r2SCAN meta-GGA run on AlIr3 [#140], at p = 5 GPa finished: reflectance R at λ = 589 nm = 58.13 %, RI at 589 nm = 3.750, extinction coefficient at 589 nm = 3.642, RI at 193 nm = 1.611, extinction coefficient at 193 nm = 1.871
SCAN+rVV10 run on IrCrTe [#63], at p = 6 GPa finished: reflectance R at λ = 589 nm = 54.77 %, RI at 589 nm = 5.199, extinction coefficient at 589 nm = 2.748, RI at 193 nm = 1.499, extinction coefficient at 193 nm = 2.039
DFT (PBEsol) run on SrP3 [#12] finished: reflectance R at λ = 589 nm = 40.02 %, RI at 589 nm = 4.125, extinction coefficient at 589 nm = 1.114, RI at 193 nm = 1.688, extinction coefficient at 193 nm = 2.470
DFT (PBEsol) run on ordered MoSSe0.5Te0.5 [#11] finished: reflectance R at λ = 589 nm = 37.50 %, RI at 589 nm = 3.670, extinction coefficient at 589 nm = 1.296, RI at 193 nm = 1.526, extinction coefficient at 193 nm = 2.087
r2SCAN meta-GGA run on PdCo2GeSi2 [#123] finished: reflectance R at λ = 589 nm = 53.09 %, RI at 589 nm = 2.527, extinction coefficient at 589 nm = 3.018, RI at 193 nm = 2.400, extinction coefficient at 193 nm = 2.814
HSE06 hybrid DFT run on CaNiF6 [R-3] (remark: doubtful: two programs disagree under PBEsol) finished: reflectance R at λ = 589 nm = 6.138 %, RI at 589 nm = 1.659
r2SCAN meta-GGA run on MnFe4Pt4Ni [P4mm] finished: reflectance R at λ = 589 nm = 57.77 %, RI at 589 nm = 3.652, extinction coefficient at 589 nm = 3.598, RI at 193 nm = 1.239, extinction coefficient at 193 nm = 1.840
r2SCAN meta-GGA run on Mg2Al2O5 [P63/mmc] finished: reflectance R at λ = 589 nm = 6.938 %, RI at 589 nm = 1.715, extinction coefficient at 589 nm = 0.000, RI at 193 nm = 1.934, extinction coefficient at 193 nm = 0.250
TASK run on GaAg2Au2 [#127], -3% [110] uniaxial strain finished: reflectance R at λ = 589 nm = 85.15 %, RI at 589 nm = 0.857, extinction coefficient at 589 nm = 4.431, RI at 193 nm = 1.124, extinction coefficient at 193 nm = 1.452
r2SCAN meta-GGA run on RuAl3Co2 [P3m1] finished: reflectance R at λ = 589 nm = 71.64 %, RI at 589 nm = 2.797, extinction coefficient at 589 nm = 5.004, RI at 193 nm = 0.803, extinction coefficient at 193 nm = 2.276
DFT (PBEsol) run on MnFe4Pd2Ni [P4/mmm] finished: reflectance R at λ = 589 nm = 64.13 %, RI at 589 nm = 2.993, RI at 193 nm = 1.065
r2SCAN meta-GGA run on ordered Ge1.5Si1.5C2 [#44], [010], [100] shear strain component = +2.25% finished: reflectance R at λ = 589 nm = 18.79 %, RI at 589 nm = 2.465, extinction coefficient at 589 nm = 0.367, RI at 193 nm = 2.913, extinction coefficient at 193 nm = 2.647
r2SCAN meta-GGA run on CaIrO3-type MgSiO3, under biaxial strain of -3% in the (001) plane, other dimensions fixed finished: reflectance R at λ = 589 nm = 7.384 %, RI at 589 nm = 1.746, extinction coefficient at 589 nm = 0.000, RI at 193 nm = 1.898, extinction coefficient at 193 nm = 0.000 [measured: unstrained MgSiO3 (clinoenstatite): refractive index 1.654 (at 589 nm, single value for biaxial crystal)]
DFT (PBEsol) run on GaFe4Ti3 [#123] finished: reflectance R at λ = 589 nm = 60.74 %, RI at 193 nm = 1.044
DFT (PBEsol) run on Sn2AgNiPd4 [#129] finished: reflectance R at λ = 589 nm = 54.00 %, RI at 589 nm = 2.078, extinction coefficient at 589 nm = 2.932, RI at 193 nm = 1.650, extinction coefficient at 193 nm = 1.788
r2SCAN meta-GGA run on Mo3CrAl2C2 [P3m1], +4.5% shear strain between [1-100] and [11-20] finished: reflectance R at λ = 589 nm = 41.98 %, RI at 589 nm = 2.942, extinction coefficient at 589 nm = 2.178, RI at 193 nm = 2.093, extinction coefficient at 193 nm = 2.847
mTASK run on BiInSb2S3Te3 [#6] finished: reflectance R at λ = 589 nm = 44.26 %, RI at 589 nm = 4.612, extinction coefficient at 589 nm = 1.266, RI at 193 nm = 0.895, extinction coefficient at 193 nm = 1.655
DFT (PBEsol) run on Pd4YCaSi2P2 [#99], +1% [110] uniaxial strain finished: reflectance R at λ = 589 nm = 47.34 %, RI at 589 nm = 2.646, extinction coefficient at 589 nm = 2.609, RI at 193 nm = 1.869, extinction coefficient at 193 nm = 1.792
G0W0+BSE run on YPb2SbO6 [#225], in the Ba2YSbO6 lattice finished: reflectance R at λ = 589 nm = 22.86 %, RI at 589 nm = 2.832
r2SCAN meta-GGA run on AgLi5Se4 [#12] finished: reflectance R at λ = 589 nm = 21.01 %, RI at 589 nm = 1.385, extinction coefficient at 589 nm = 1.151, RI at 193 nm = 2.230, extinction coefficient at 193 nm = 1.091
r2SCAN meta-GGA run on Ru2MoNb3 [#123], +0.75% [001] uniaxial strain finished: reflectance R at λ = 589 nm = 64.40 %, RI at 589 nm = 4.426, extinction coefficient at 589 nm = 4.505, RI at 193 nm = 0.984, extinction coefficient at 193 nm = 3.127
DFT (PBEsol) run on Ag5F4Br [#87] finished: reflectance R at λ = 589 nm = 27.62 %, RI at 589 nm = 2.885, extinction coefficient at 589 nm = 0.922, RI at 193 nm = 1.640, extinction coefficient at 193 nm = 0.849
DFT (PBEsol) run on TaTiGe [#129], in the HfTaGe lattice finished: reflectance R at λ = 589 nm = 53.83 %, RI at 589 nm = 3.655, extinction coefficient at 589 nm = 3.162, RI at 193 nm = 1.752, extinction coefficient at 193 nm = 2.525
DFT (PBEsol) run on Ni2ZrP2 [#139] finished: reflectance R at λ = 589 nm = 52.18 %, RI at 589 nm = 3.136, extinction coefficient at 589 nm = 3.021, RI at 193 nm = 2.286, extinction coefficient at 193 nm = 2.310
HSE06+BSE run on Be7MgS5Se3 [#156] finished: reflectance R at λ = 589 nm = 17.43 %, RI at 589 nm = 2.433
DFT (PBEsol) run on In4NAs3 [#25], in the In4NP3 lattice finished: reflectance R at λ = 589 nm = 34.65 %, RI at 589 nm = 3.532, extinction coefficient at 589 nm = 1.039, RI at 193 nm = 1.396, extinction coefficient at 193 nm = 2.455
r2SCAN meta-GGA run on BiNiPbF [#129] finished: reflectance R at λ = 589 nm = 47.31 %, RI at 589 nm = 3.104, extinction coefficient at 589 nm = 2.593, RI at 193 nm = 1.006, extinction coefficient at 193 nm = 1.801
MS1 run on CrAs [I41md], on the lattice of VAs (remark: doubtful) finished: reflectance R at λ = 589 nm = 47.55 %, RI at 589 nm = 3.210, extinction coefficient at 589 nm = 2.599, RI at 193 nm = 1.595, extinction coefficient at 193 nm = 2.736
DFT (PBEsol) run on TiGeO4 [#82], in the SiGeO4 lattice (remark: doubtful: the pseudopotential, basis or grid may have caused an error) finished: reflectance R at λ = 589 nm = 10.04 %, RI at 589 nm = 1.928
DFT (PBEsol) run on Al2Ag5 [#139], at p = 2.5 GPa finished: reflectance R at λ = 589 nm = 68.11 %, RI at 589 nm = 1.576, extinction coefficient at 589 nm = 3.624, RI at 193 nm = 1.092, extinction coefficient at 193 nm = 1.343
DFT (PBEsol) run on In7N3Sb2As2 [#1] finished: reflectance R at λ = 589 nm = 38.21 %, RI at 589 nm = 3.527, extinction coefficient at 589 nm = 1.529, RI at 193 nm = 1.352, extinction coefficient at 193 nm = 2.132
GAM run on SnCdAs2 [#40] finished: reflectance R at λ = 589 nm = 35.34 %, RI at 589 nm = 3.319, extinction coefficient at 589 nm = 1.370, RI at 193 nm = 0.917, extinction coefficient at 193 nm = 2.074 [measured: SnCdAs2 (I-42d): refractive index 3.7 (experimental value quoted from a compilation)]